First-principles data

Formula & Symmetry & System & Functional & Remark & Result & measured \\
\hline
Hf2SnSe3Te3 & #156 & - & rev-vdW-DF2 & doubtful: the average over energy may be far from the value at the Fermi level itself, and can even change the other way & near-Fermi-level density of states (DOS, window half-width ≈ 0.2 eV) 0.316 states/eV per atom & - \\
CoPtNi2Si4 & #6 & -1% uniaxial strain along [100] & MS2 & - & near-Fermi-level density of states (DOS, window half-width ≈ 0.2 eV) 0.261 states/eV per atom & - \\
NdAlSi2 & P-3m1 & - & DFT (PBEsol) & - & near-Fermi-level density of states (DOS, window half-width ≈ 0.2 eV) 1.601 states/eV per atom; near-EF spin polarization 81.37 %; maximum local spin moment 3.201 μB & - \\
RuPt2Ni2Ga5 & #99 & at 6 GPa & r2SCAN+rVV10 & - & near-Fermi-level density of states (DOS, window half-width ≈ 0.2 eV) 0.364 states/eV per atom & - \\
La4Au3Pb & #25 & - & r2SCAN+SOC & - & near-Fermi-level density of states (DOS, window half-width ≈ 0.2 eV) 0.895 states/eV per atom & - \\
UV2 & #227 & - & r2SCAN meta-GGA & - & near-Fermi-level density of states (DOS, window half-width ≈ 0.2 eV) 1.816 states/eV per atom; VRH shear modulus G 52.91 GPa; Young's modulus E in the Hill approximation 142.4 GPa; VRH Poisson's ratio 0.345; polycrystalline longitudinal elastic wave velocity vl 4.360 km s⁻¹; polycrystalline shear wave velocity 2.120 km s⁻¹ & - \\
Hf3Nb3Pt2 & #25 & -4.5% uniaxial strain along [010] & r2SCAN meta-GGA & - & near-Fermi-level density of states (DOS, window half-width ≈ 0.2 eV) 0.569 states/eV per atom; energy relative to the unstrained structure 38.26 meV atom⁻¹; uniaxial stress (tension positive) -15.46 GPa & - \\
ordered EuMg0.5Zn0.5Al3 & #21 & - & PBEsol+SOC & - & near-Fermi-level density of states (DOS, window half-width ≈ 0.2 eV) 0.899 states/eV per atom; maximum local spin moment 6.484 μB; magnitude of the largest atomic orbital magnetic moment 0.354 μB & - \\
Au2CuSn & Fm-3m & at 2 GPa & rev-vdW-DF2 & - & near-Fermi-level density of states (DOS, window half-width ≈ 0.2 eV) 0.270 states/eV per atom; average vF 8.837 10⁵ m/s & - \\
YNi2C2 & #70 & - & BEEF-vdW & - & near-Fermi-level density of states (DOS, window half-width ≈ 0.2 eV) 0.509 states/eV per atom & - \\
LaCe2In2 & Imm2 & - & DFT (PBEsol) & - & near-Fermi-level density of states (DOS, window half-width ≈ 0.2 eV) 2.469 states/eV per atom; near-EF spin polarization 59.25 %; maximum local spin moment 0.638 μB & - \\
MoCo & R-3m & - & HSE06 hybrid DFT & not the ground state & near-Fermi-level density of states (DOS, window half-width ≈ 0.2 eV) 0.520 states/eV per atom; near-EF spin polarization -2.36 %; maximum local spin moment 1.930 μB & - \\
Hf4BP3 & #221 & at 4.5 GPa & HSE06 hybrid DFT & - & near-Fermi-level density of states (DOS, window half-width ≈ 0.2 eV) 0.220 states/eV per atom & - \\
BaPtHgGa2 & #119 & - & r2SCAN meta-GGA & - & near-Fermi-level density of states (DOS, window half-width ≈ 0.2 eV) 0.501 states/eV per atom & - \\
YPdAl5 & #123 & +1% uniaxial strain along [100], other dimensions held & HISS+SOC & - & near-Fermi-level density of states (DOS, window half-width ≈ 0.2 eV) 0.260 states/eV per atom & - \\
HfMo3C2N2 & #166 & - & HISS & doubtful: it relaxed to a cell whose proportions differ from the given one's by over 8% & near-Fermi-level density of states (DOS, window half-width ≈ 0.2 eV) 0.562 states/eV per atom & - \\
IrCo4 & #12 & -0.8% uniaxial strain along [100] & DFT (PBEsol) & - & near-Fermi-level density of states (DOS, window half-width ≈ 0.2 eV) 1.503 states/eV per atom; near-EF spin polarization -19.16 %; maximum local spin moment 1.492 μB; energy relative to the unstrained structure 0.931 meV atom⁻¹; uniaxial stress (tension positive) -3.048 GPa & - \\
Ba2FeTaO6 & #123 & - & r2SCAN meta-GGA & not the ground state & near-Fermi-level density of states (DOS, window half-width ≈ 0.2 eV) 0.153 states/eV per atom; near-EF spin polarization -71.10 %; maximum local spin moment 3.980 μB & - \\
Ga5AsSe4 & #71 & - & DFT (PBEsol) & - & near-Fermi-level density of states (DOS, window half-width ≈ 0.2 eV) 0.290 states/eV per atom & - \\
CsCl-type CuZr & - & +4.5% uniaxial strain along [111], other dimensions held & AM05 & - & near-Fermi-level density of states (DOS, window half-width ≈ 0.2 eV) 1.435 states/eV per atom; average vF 2.852 10⁵ m/s & - \\
TaSi3C4 & #38 & at 6 GPa & SCAN & - & near-Fermi-level density of states (DOS, window half-width ≈ 0.2 eV) 0.232 states/eV per atom & - \\
ordered Ba0.75Sr0.25Mg & #123 & +3% uniaxial strain along [001] & DFT (PBEsol) & - & near-Fermi-level density of states (DOS, window half-width ≈ 0.2 eV) 0.859 states/eV per atom; uniaxial stress (tension positive) 0.154 GPa & - \\
VNi6Si & #123 & - & optB88-vdW & - & near-Fermi-level density of states (DOS, window half-width ≈ 0.2 eV) 0.755 states/eV per atom & - \\
Fe2CoPt2Ni3 & #47 & at 8 GPa & revTPSS & - & near-Fermi-level density of states (DOS, window half-width ≈ 0.2 eV) 0.566 states/eV per atom; near-EF spin polarization -39.79 %; maximum local spin moment 2.976 μB & - \\
Nb2PtPd3 & #25 & +1.5% biaxial strain in the (100) plane, other dimensions held & r2SCAN meta-GGA & - & near-Fermi-level density of states (DOS, window half-width ≈ 0.2 eV) 0.611 states/eV per atom; energy relative to the unstrained structure 10.93 meV atom⁻¹; average in-plane normal stress (+ tensile, − compressive) 7.317 GPa & - \\
Cr2TiW2N5 & #156 & +2% biaxial strain in the (0001) plane, other dimensions held & DFT (PBEsol) & - & near-Fermi-level density of states (DOS, window half-width ≈ 0.2 eV) 0.582 states/eV per atom; near-EF spin polarization 33.13 %; energy relative to the unstrained structure 14.62 meV atom⁻¹; average in-plane normal stress (+ tensile, − compressive) 13.76 GPa & - \\
Mg2Al6N & #225 & on the lattice of Mg2Sc6N & DFT (PBEsol) & - & near-Fermi-level density of states (DOS, window half-width ≈ 0.2 eV) 0.430 states/eV per atom; stiffness matrix element C11 -8.13 GPa; stiffness matrix element C12 8.23 GPa; stiffness matrix element C44 -1.68 GPa & - \\
V3S5Se & P3m1 & - & r2SCAN+D3(BJ) & - & near-Fermi-level density of states (DOS, window half-width ≈ 0.2 eV) 0.251 states/eV per atom; near-EF spin polarization -70.00 %; maximum local spin moment 1.011 μB & - \\
La2RhIn4Pb2 & #139 & on the lattice of La2RhIn4Ge2 & HSE06 hybrid DFT & - & near-Fermi-level density of states (DOS, window half-width ≈ 0.2 eV) 0.270 states/eV per atom & - \\
Mo2Ir3Ni3 & #187 & - & r2SCAN-L & - & near-Fermi-level density of states (DOS, window half-width ≈ 0.2 eV) 0.862 states/eV per atom & - \\
CuFeS2 & I-4 & +4.5% uniaxial strain along [001], other dimensions held & DFT (PBEsol) & - & near-Fermi-level density of states (DOS, window half-width ≈ 0.2 eV) 0.296 states/eV per atom; maximum local spin moment 2.924 μB; uniaxial stress (tension positive) 4.419 GPa & unstrained CuFeS2 (chalcopyrite, tetragonal, I-42d): ordered moment = 3.85 μB (for Fe, powder neutron diffraction) \\
TiRh & P4/mmm & +4.5% shear strain between [100] and [001] & r2SCAN meta-GGA & - & near-Fermi-level density of states (DOS, window half-width ≈ 0.2 eV) 1.136 states/eV per atom; average vF 3.635 10⁵ m/s; energy relative to the unstrained structure 4.268 meV atom⁻¹; shearing stress 2.295 GPa & - \\